DFT results

HSE06 hybrid DFT run on BaScAu2 (P4/mmm) finished: volume = 24.7 Å³/atom
DFT (PBEsol) run on Ba2Cu2ZnO2Se2 (I4/mmm) finished: volume = 17.8 Å³/atom
SevenNet-l3i5 (machine-learned potential) run on SrAuAs (Cmcm) finished: volume = 25.6 Å³/atom
DFT (PBEsol) run on LuZnGa2 (P4/mmm) finished: volume = 17.2 Å³/atom
r2SCAN meta-GGA run on Y2Ta2GeSi (P4mm) finished: resistivity at 300 K = 84.8 μΩ cm
DFT (PBEsol) run on CoGe2 (Cmce), +3% biaxial strain in the (100) plane, other dimensions held finished: lowest optical phonon at the zone centre (negative if imaginary) = 100.6 cm⁻¹
LC-ωPBE run on NaBiS2 (sodium bismuth disulfide) (R3m) finished: calculated smallest direct gap = 6.679 eV [experimental value: NaBiS2 (alloy, Fm-3m): band gap = 1.4 eV (nanostructure, optical absorption)]
BEEF-vdW run on LiCdPSe4 (I-4) (remark: doubtful) finished: electron effective mass = 1.48 m_e
MS-B86bl run on LuSbBr6 (C2) (remark: doubtful: it includes the strain energy of another functional's geometry) finished: formation energy = -1.21 eV/atom
WC run on SrMg2PAs (P3m1) finished: hole mass (harmonic mean over directions) = 0.287 m_e
DFT (PBEsol) run on Al3B2NP4 (R3m) (remark: doubtful: the gap is so narrow that the bands may be crossed or inverted) finished: calculated smallest direct gap = 0.065 eV
r2SCAN meta-GGA run on Sc2AlGaN4 (C2/m), ε_biax = -1.2% in the (001) plane finished: longest distance from N to its first shell of neighbours = 2.231 Å, strain normal to the (001) plane = 1.047 %
PET-OMAD-S (machine-learned potential) run on A15 V3Pd (Pm-3n) finished: longitudinal speed of sound in a polycrystal = 6.370 km/s, transverse speed of sound in a polycrystal = 3.330 km/s, elastic Debye temperature = 467.2 K
r2SCAN meta-GGA run on SrCaSc4O8 (F-43m), ε_biax = +1.5% in the (110) plane finished: lowest optical phonon at the zone centre (negative if imaginary) = 150.1 cm⁻¹
r2SCAN+D3(BJ) run on ZrSSe (P3m1) finished: highest zone-centre vibration of the computed cell = 313.3 cm⁻¹
rMS-RPBEl run on W3Ru (Pm-3n) finished: formation energy = 0.08 eV/atom
r2SCAN meta-GGA run on CaRhF6 (R-3) finished: lowest optical phonon at the zone centre (negative if imaginary) = 106.3 cm⁻¹
optB88-vdW run on CsCaP (P4/nmm), (001) plane strained biaxially by +1%, remaining dimensions unchanged finished: calculated smallest direct gap = 1.918 eV
PET-MAD-S 1.6 (machine-learned potential) run on K2Mg2AsSb (P4mm) finished: formation energy = -0.80 eV/atom
r2SCAN meta-GGA run on Ge3Si7 (R3m), +1.5% biaxial strain in the (0001) plane finished: energy relative to the unstrained cell = 6.203 meV/atom, mean in-plane stress, positive in tension = 3.096 GPa
r2SCAN meta-GGA run on Sc4PdNi2Cu (R-3m) finished: lattice constant a = 4.535 Å, lattice constant c = 22.24 Å, density = 5.875 g/cm³, mean distance to the nearest neighbour = 2.761 Å, shortest distance from Cu to its first shell of neighbours = 2.748 Å, longest distance from Cu to its first shell of neighbours = 2.768 Å
DFT (PBEsol) run on RbAuICl (Cm), at the lattice parameters of KAuICl finished: mean distance to the nearest neighbour = 2.545 Å, mean distance from the Rb site to its 6 nearest neighbours = 3.348 Å
GAM run on Nb3Al5 (Cmmm) (remark: without LO-TO splitting) finished: highest zone-center phonon = 378 cm-1
PET-OMAD-S (machine-learned potential) run on Ba2Ta2O7 (C2/m) finished: lowest optical phonon at the zone centre (negative if imaginary) = 64.60 cm⁻¹